First-principles data

Al1 Pt3 Sn1 Zn3 (Amm2) by DFT-PBE => volume 16.0 Å³ per atom
antifluorite Rb2Te (Fm-3m) by PET-MAD-S 1.6 (machine-learned potential) => volume 51.6 Å³ per atom
Cl6 Sn1 Zn1 (R-3) by DFT-PBE => volume 24.5 Å³ per atom
cubic CdTe by r2SCAN+D3(BJ) => volume 34.3 Å³ per atom; vs observed: volume = 34.01 Å³/atom (diffraction)
hexagonal La2O3 (P-3m1) by PBEsol+D3 => volume 15.8 Å³ per atom; vs observed: La2O3 (Ia-3): volume = 18.62 Å³/atom (diffraction)
rock-salt ScS (Fm-3m) by DFT-PBE => volume 17.8 Å³ per atom; vs observed: volume = 17.23 Å³/atom (diffraction)
Fe7 Mo1 (Im-3m) by DFT-PBEsol (remark: doubtful) => volume 11.4 Å³ per atom
As4 Cu6 Hg3 S12 (R3), uniaxial strain ε = -3% along [0001] by PET-MAD-S 1.6+D3(BJ) (machine-learned potential) => volume 19.8 Å³ per atom; vs observed: unstrained As4 Cu6 Hg3 S12 (R3): volume = 20.31 Å³/atom (diffraction)
B2 MgLa (Pm-3m) by DFT-r2SCAN => volume 31.6 Å³ per atom; vs observed: volume = 31.17 Å³/atom (diffraction)
Ge2 Pb1 Se3 (P-3m1), under biaxial strain of +0.8% in the (0001) plane by MACE-MPA-0 (machine-learned potential) => volume 25.2 Å³ per atom
Ba1 O6 Pb1 Sn2 (Amm2) by MACE-MPA-0 (machine-learned potential) => volume 14.5 Å³ per atom
Ge4 Pb1 Se2 Te3 (Cm) by PET-MAD-S 1.6 (machine-learned potential) => volume 27.9 Å³ per atom
C6 Ta5 Ti1 (P-3m1) by PET-OMat-S (machine-learned potential) => volume 11.1 Å³ per atom
C1 Hf1 (P6₃mc) by SCAN => volume 15.3 Å³ per atom
Ga1 Ge1 O7 Sc1 Si1 (P1), under biaxial strain of -3% in the (001) plane by MACE-MPA-0 (machine-learned potential) => volume 11.3 Å³ per atom
SiC (P-6m2) by GFN1-xTB (tight binding) => volume 16.0 Å³ per atom; vs observed: SiC (R3m): volume = 10.33 Å³/atom (diffraction)